Simulation summary

* (11-20)-oriented rhombohedral Ga2NAs surface [R3m, rhombohedral], 5.4 Å slab: DFT (PBE) calculated smallest direct gap 0.557 eV
* ScTaO4 [P-1], (010) surface, 10.2 Å film: revTPSS calculated smallest direct gap 2.524 eV
* (0001)-oriented β-trisilicon tetranitride surface, 7.3 Å slab: r2SCAN meta-GGA calculated band gap 2.36 eV; vs observed: bulk Si3N4 (amorphous): band gap = 5.0 eV (298 K)
* GaAlP2 [P-4m2], (100) surface, 13.6 Å film: DFT (PBE) ionization energy 5.49 eV
* monoclinic Ga8Se5S3 [Cm, monoclinic], freestanding sheet, 2-layer stack: revPBE+D3 (remark: doubtful) ionization energy 5.42 eV
* trigonal gallium indium arsenide (GaInAs2) [P3m1, trigonal], Zn incorporated on the In sublattice (site 1 of 2), 1 out of 8: DFT (PBE) calculated gap between filled and empty levels 0.000 eV
* rhombohedral CuGaGe2O6 [R3, rhombohedral], neutral vacancy on the Ge sublattice (site 1 of 2), 40 atoms per supercell, pure elements as reference: DFT-LDA formation energy 2.78 eV
* Sn2S3Se [Imm2], (110) surface, 10.5 Å film: PBE+D3(BJ) electron affinity 5.12 eV
* monoclinic SnPtS2Se2 [P2/m, monoclinic], neutral antisite Pt on the Se sublattice, 24-atom supercell: HSE06@PBE calculated widest gap near the Fermi level 1.312 eV, calculated gap between filled and empty levels 1.312 eV
* (10-10)-oriented rhombohedral nickel monoaluminide surface [R-3m, rhombohedral], 7.1 Å slab: DFT (PBE) density of states within about 0.2 eV of the Fermi level 0.550 states/eV per atom
* 1T-tantalum disulphide, freestanding sheet, 4-layer stack: DFT (PBEsol) work function 5.19 eV; vs observed: TaS2 (P-3m1): work function = 5.2 eV
* (001)-oriented monoclinic hafnium dioxide surface, 10.3 Å slab: HSE06@PBE ionization energy 8.32 eV
* (110)-oriented platinum surface, 4.2 Å slab: DFT (PBEsol) work function 5.44 eV; vs observed: work function = 5.35 eV (fcc, (110) face)
* Cs2HfCl6 [Fm-3m], (111) surface, 6.0 Å film: DFT (PBEsol) mean distance to the nearest neighbour 2.688 Å, distance between the film's outermost nuclei 2.815 Å, shortest distance between two atoms 2.449 Å
* 4H-carborundum, Ga incorporated on the Si sublattice (site 2 of 2), 1 out of 16: PET-MAD-S 1.6 (machine-learned potential) substitution energy 1.96 eV
* body-centered cubic metallic lithium: r2SCAN meta-GGA lattice constant a 3.478 Å; vs observed: a = 3.49 Å (bcc)
* Bi2Al4O9 [Pbam], neutral O vacancy (site 2 of 4), 30-atom cell, from the pure elements: DFT (PBE) formation energy 6.32 eV
* GeSb2Se4, freestanding sheet: r2SCAN meta-GGA (remark: doubtful) ionization energy 5.81 eV
* (001)-oriented cubic yttrium(III) phosphide surface [Fm-3m, cubic], 16.8 Å slab: DFT (PBEsol) work function 4.19 eV
* orthorhombic Mg2SeTe [Pmn2_1, orthorhombic]: HSE06@PBE calculated widest gap near the Fermi level 2.729 eV, calculated gap between filled and empty levels 2.729 eV
* monoclinic Sb4SSe3Te2 [Cm, monoclinic], freestanding sheet, layer count 1: HSE06@PBE (remark: doubtful) ionization energy 5.87 eV
* rhombohedral intermetallic CoAg [R-3m, rhombohedral]: DFT (PBEsol) volume 13.7 Å³/atom
* CsCl-type ScRu, Zr incorporated on the Sc sublattice, dopant: Zr, 6.25%: r2SCAN meta-GGA lattice constant a 3.197 Å, mean distance from the doped site to its 8 nearest neighbours 2.754 Å, change in volume per atom 0.335 %
* monoclinic gallium aluminum arsenide (Ga4AlAs5) [Cm, monoclinic], (11-20)-oriented surface, 6.0 Å slab: MS2 (remark: doubtful: it includes the strain energy of another functional's geometry) surface energy 0.78 J/m2